Simulation summary

Calculations on intermetallic RuRh₃ (0001) (P6₃/mmc, no. 194) (4.3 Å film) with GAM yield a calculated band gap of 0.00 eV.

With HSEsol, we obtain for the (010) surface of VHf2NbC4 (C2/m) (4.7 Å film) a calculated band gap of 0.00 eV.

Calculations on the (11-20) surface of Cd3HgTe4 (P3m1) (11.5 Å film) with HISS yield a calculated band gap of 2.13 eV. In experiments on Cd0.75Hg0.25Te (alloy, F-43m), the optical gap is 1.15 eV (film, electrodeposited as x = 0.72, annealed at 300 C with Hg loss, optical absorption).

Calculations on Ba₃In₂AsP₃ (Cm, no. 8) with SG4 (remark: doubtful: the gap is so narrow that the bands may be crossed or inverted) yield a calculated band gap of 0.03 eV.

Calculations on a (010) slab of strontium tungsten oxide SrWO₄ (about 12 Å thick (on the ordered crystal's own axes), with S for the outermost O) with HSE06 yield a calculated band gap of 2.90 eV.

With HISS, we obtain for the (110) surface of vacancy-ordered double perovskite Rb2PdBr6 (Fm-3m) (10.9 Å film) a calculated band gap of 2.12 eV.

With HSE06, we obtain for the cobalt nickel boride CoNi₂B (P1, no. 1) a calculated band gap of 0.00 eV.

With GGA-PBEsol, we obtain for Mg₆Si₂N (111) (Fm3̄m, no. 225) (19.5 Å film) a calculated band gap of 0.00 eV.

Calculations on Ce₂Fe₂O₃S₂ (100) (I4/mmm, no. 139) (5.8 Å film) with GGA-PBEsol yield a calculated band gap of 0.00 eV.

With HSE06, we obtain for intermetallic RuSn₃Pb₅ (Amm2, no. 38) a calculated band gap of 0.00 eV.

With SOGGA, we obtain for the (11-20) surface of Sc2N (R-3m) (9.6 Å film) a calculated band gap of 0.00 eV.

With PBEsol+DMFT, we obtain for a (010) slab of tantalum molybdenum silicide TaMoSi (about 12 Å thick ({100} on the underlying tetragonal axes), with V for the outermost Ta) a calculated band gap of 0.00 eV.

With N12-SX, we obtain for the (112̄0) face of francium scandium selenide FrScSe₂ (P6₃/mmc, no. 194) (8.0 Å film) a calculated band gap of 2.78 eV.

With HSE06+D3(BJ), we obtain for the copper vanadium fluoride CuV₂F₁₂ (P1̄, no. 2) a calculated band gap of 3.56 eV.

Calculations on the niobium vanadium oxide NbVO₅ (P2₁/m, no. 11) with DD-r2SCANH yield a calculated band gap of 3.80 eV.

Calculations on the zirconium aluminum nitride Zr₂AlN (C2/m, no. 12) with HSEsol yield a calculated band gap of 0.00 eV.

With HISS, we obtain for a (001) slab of Sc₅Si₂Te₂ (about 11 Å thick (on the ordered crystal's own axes), with Ga for the outermost Sc) a calculated band gap of 0.00 eV.

With HISS, we obtain for the (001) surface of YInO3 (Pnma) (8.2 Å film) a calculated band gap of 4.18 eV. In experiments on bulk YInO3 (P63cm), the band gap is 3.8 eV (powder, diffuse reflectance edge).

With HISS+SOC, we obtain for intermetallic Au₂SnBi (100) (Pmmn, no. 59) (6.6 Å film) a calculated band gap of 0.00 eV.

Calculations on D022 TaAl₃ with LDA yield a calculated band gap of 0.00 eV. As measured, it has a band gap of 0 eV (metallic, no gap).

Calculations on intermetallic La₃Pd (100) (Pnma, no. 62) (7.2 Å film) with HSE06 yield a calculated band gap of 0.00 eV.

Calculations on the (010) face of hafnium selenide Hf₂Se₃ (C2/c, no. 15) (16.7 Å film) with LDA yield a calculated band gap of 0.00 eV.

Calculations on ordered BaCdPBr₀.₇₅Cl₀.₂₅ (R3m, no. 160) with HSE06+D3(BJ) yield a calculated band gap of 2.03 eV.

With HSE12s, we obtain for the gold cobalt oxide AuCoO₂ (R3̄m, no. 166) a calculated band gap of 1.77 eV.